Computed values

According to r2SCAN+U, Ti3GeO8 [#115] has a calculated min. direct gap of 2.96 eV.
According to DFT-HSE06, LiGa6Si [Cmce] has a calculated min. direct gap of 1.29 eV.
At the r2SCAN+rVV10 level, KPbSb [Pnma] shows a calculated min. direct gap of 0.39 eV.
At the DFT-HSE06 level, stibnite diantimony trisulfide [#62] shows a calculated min. direct gap of 1.96 eV. In the lab, it shows a smallest direct gap of 1.72 eV (single crystal, optical absorption).
According to DFT-HSE06, Pa2Si2O9 [#59] has a calculated min. direct gap of 5.11 eV.
At the DFT-HSE06 level, Li2BaGeSe4 [I-42m] shows a calculated min. direct gap of 2.27 eV. Measurements on it find a band gap of 2.4 eV (powder).
According to r2SCAN+rVV10, AlSi2C2N [#156] has a calculated min. direct gap of 2.46 eV.
According to DFT-HSE06, Tb4CoFeAlCrO12 [#2] (remark: 4f levels left out) has a calculated min. direct gap of 3.19 eV and a calculated E_gap with SO coupling of 3.14 eV.
At the DFT-HSE06 level, HfSe2S [#11] shows a calculated min. direct gap of 1.27 eV and a calculated E_gap with SO coupling of 1.03 eV.
According to DFT-HSE06, ordered LaIn0.5Ga0.5O3 [#14] has a calculated min. direct gap of 4.91 eV, a mass density of 7.18 g cm⁻³ and an E_hull (compound itself excluded from the hull) of 43 meV/atom.
According to DFT-HSE06, YInS2 [#166] has a calculated min. direct gap of 2.75 eV and a calculated E_gap with SO coupling of 1.53 eV.
According to r2SCAN+rVV10, Fe2RuTe3Se3 [#19] has a calculated min. direct gap of 0.38 eV.
According to DFT-HSE06, lithium tellurate (Li2TeO4) [#91] has a calculated min. direct gap of 4.43 eV.
According to DFT-HSE06, WAsS2 [#143] has a calculated min. direct gap of 2.00 eV.
At the DFT-HSE06 level, Mo3Te2Se4 [#15] shows a calculated min. direct gap of 1.50 eV.
At the DFT-HSE06 level, Rb2ZnAlAs2Br [#67] shows a calculated min. direct gap of 1.54 eV.
According to DFT-HSE06, HfGeSe3 [#62] has a calculated min. direct gap of 1.33 eV.
According to DFT-HSE06, Cu2GeO3 [Amm2] has a calculated min. direct gap of 2.55 eV, a mass density of 4.59 g cm⁻³ and an E_hull (compound itself excluded from the hull) of 164 meV/atom.
According to r2SCAN+U, nickel(II) chlorate (Ni(ClO3)2) [#4] has a calculated min. direct gap of 3.93 eV.
At the DFT-HSE06 level, Ge2Te3 [#1] shows a calculated min. direct gap of 1.74 eV.
At the DFT-HSE06 level, V2Rh2Ge9 [#44] shows a calculated min. direct gap of 0.99 eV, a mass density of 6.23 g cm⁻³ and an E_hull (compound itself excluded from the hull) of 168 meV/atom.
According to DFT-HSE06, HfGeBr4Cl2 [#8] has a calculated min. direct gap of 4.22 eV.
According to DFT-HSE06, Sr4GeSiB4O14 [P1] has a calculated min. direct gap of 6.51 eV.
At the DFT-r2SCAN level, tetragonal silicon(IV) sulfide [#122] shows a calculated min. direct gap of 3.70 eV.
According to DFT-HSE06, Re2SeS3 [Imm2] has a calculated min. direct gap of 1.62 eV.
According to DFT-HSE06, MgSb2Se2S2 [Pnma] has a calculated min. direct gap of 1.74 eV and a calculated E_gap with SO coupling of 1.68 eV.
At the DFT-r2SCAN level, aluminum monophosphide (AlP) [#136] shows a calculated min. direct gap of 2.21 eV. Experiment gives AlP (zincblende, F-43m) a smallest direct gap of 3.62 eV (300 K, excitonic gap, photoluminescence).
At the r2SCAN+U level, Cu3TiTa3O11 [#167] shows a calculated min. direct gap of 1.66 eV.
According to DFT-HSE06, Pd3As2Se4 [#15] has a calculated min. direct gap of 1.11 eV.
At the r2SCAN+U level, ZrNb2V2O6 [#63] shows a calculated min. direct gap of 1.29 eV.
According to DFT-HSE06, ordered CuTaTe0.5Se1.5 [#156] has a calculated min. direct gap of 1.12 eV.
According to DFT-r2SCAN, BiScCl6 [#146] has a calculated min. direct gap of 4.10 eV.